Computed values

diantimony trioxide (space group Ama2, orthorhombic); HSE06; calculated minimum vertical gap between the valence and conduction bands 4.28 eV; calculated band gap including spin-orbit coupling 4.04 eV; vs expt.: Sb2O3 (Pccn): optical gap = 3.32 eV (taking the transition as direct, at an unstated temperature, by diffuse reflectance, on a powder); Sb2O3 (senarmontite, Fd-3m): band gap = 4.2 eV
lithium nitridovanadate (space group P4̄3m, cubic); HSE06; calculated minimum vertical gap between the valence and conduction bands 3.80 eV
CsLuO2 (space group P63/mmc); HSE06; calculated minimum vertical gap between the valence and conduction bands 4.41 eV
lead bromide iodide (space group Pnma, orthorhombic); r²SCAN+rVV10; calculated minimum vertical gap between the valence and conduction bands 3.23 eV
tantalum oxytrifluoride (space group P2₁, monoclinic); HSE06; calculated minimum vertical gap between the valence and conduction bands 6.14 eV
Cs₂LiScI₆ (space group P3̄m1, trigonal); r²SCAN+rVV10; calculated minimum vertical gap between the valence and conduction bands 2.48 eV
Be₂BCN (space group P6₃/mmc, hexagonal); HSE06; calculated minimum vertical gap between the valence and conduction bands 3.84 eV; ρ 2.70 g/cm^3; E_hull (compound itself excluded from the hull) 65 meV atom⁻¹
Li₂MgTiO₄ (space group Pc, monoclinic); r2SCAN; calculated minimum vertical gap between the valence and conduction bands 5.57 eV
AgBiF₄ (space group P6̄, hexagonal); HSE06; calculated minimum vertical gap between the valence and conduction bands 4.83 eV; calculated band gap including spin-orbit coupling 4.11 eV; ρ 7.70 g/cm^3; E_hull (compound itself excluded from the hull) -6 meV atom⁻¹
rhombohedral cesium lead trifluoride; HSE06; calculated minimum vertical gap between the valence and conduction bands 4.82 eV
PtTe₂I₆ (space group P1̄, triclinic); HSE06; calculated minimum vertical gap between the valence and conduction bands 1.36 eV
RbNaCu₂O₄ (space group P2₁/m, monoclinic); r²SCAN+rVV10; calculated minimum vertical gap between the valence and conduction bands 1.44 eV
Mg₃MnO₄ (space group Pmn2₁, orthorhombic); r²SCAN+rVV10; calculated minimum vertical gap between the valence and conduction bands 1.85 eV
CaBi₂Cl₂ (space group P3̄m1, trigonal); HSE06; calculated minimum vertical gap between the valence and conduction bands 0.77 eV
Na₂CdSiS₄ (space group Pmn2₁, orthorhombic); HSE06; calculated minimum vertical gap between the valence and conduction bands 3.18 eV; ρ 2.66 g/cm^3; E_hull (compound itself excluded from the hull) 27 meV atom⁻¹
NaCu₃Se₂ (space group P4/nmm, tetragonal); HSE06; calculated minimum vertical gap between the valence and conduction bands 0.47 eV; ρ 5.75 g/cm^3; E_hull (compound itself excluded from the hull) 38 meV atom⁻¹
zincblende manganese(II) telluride; HSE06; calculated minimum vertical gap between the valence and conduction bands 2.79 eV; vs expt.: MnTe (zincblende, F-43m): band gap = 3.2 eV (film, metastable, MBE-grown)
tetragonal Rb2TeI6 (space group P4/mnc); r²SCAN+rVV10; calculated minimum vertical gap between the valence and conduction bands 1.91 eV
LiCaVO₄ (space group Ima2, orthorhombic); r2SCAN; calculated minimum vertical gap between the valence and conduction bands 3.76 eV
KPdS₂ (space group P2/m, monoclinic); HSE06; calculated minimum vertical gap between the valence and conduction bands 2.51 eV
Pd₂SI₂ (space group I4₁/amd, tetragonal); HSE06; calculated minimum vertical gap between the valence and conduction bands 1.99 eV
K₂BaSiS₄ (space group I4̄2m, tetragonal); HSEsol; calculated minimum vertical gap between the valence and conduction bands 4.09 eV; ρ 2.96 g/cm^3
Cs₄I₃Cl (space group P4/mmm, tetragonal); HSE06; calculated minimum vertical gap between the valence and conduction bands 4.95 eV
thallous sulfide (space group P3̄, trigonal); HSE06+D3; calculated minimum vertical gap between the valence and conduction bands 1.23 eV; calculated band gap including spin-orbit coupling 0.79 eV; ρ 8.83 g/cm^3; E_hull (compound itself excluded from the hull) -78 meV atom⁻¹; vs expt.: Tl2S (R-3): band gap = 1.0 eV (approximate), density = 8.39 g/cm³ (298 K)
RbKNb₂O₆ (space group P4/mmm, tetragonal), spin-paired calculation; r²SCANh; calculated minimum vertical gap between the valence and conduction bands 2.83 eV; ρ 5.25 g/cm^3
KBe(CO3)F (space group P3c1); HSE06; calculated minimum vertical gap between the valence and conduction bands 7.80 eV; ρ 2.37 g/cm^3; E_hull (compound itself excluded from the hull) -2 meV atom⁻¹
Sr₄Fe₄O₁₁ (space group Cmmm, orthorhombic); r²SCAN+U; calculated minimum vertical gap between the valence and conduction bands 1.01 eV
Pb₂ZnF₆ (space group Fm3̄m, cubic); HSE06; calculated minimum vertical gap between the valence and conduction bands 4.96 eV
BPO3F2 (space group Cc); PBE; calculated minimum vertical gap between the valence and conduction bands 6.45 eV
2H-BaNiO3 (space group P63/mmc); r²SCAN+U; calculated minimum vertical gap between the valence and conduction bands 2.00 eV
KCu₂VS₄ (space group Ama2, orthorhombic); HSE06; calculated minimum vertical gap between the valence and conduction bands 2.17 eV
KMnVO₄ (space group Pc, monoclinic); r²SCAN+U; calculated minimum vertical gap between the valence and conduction bands 3.04 eV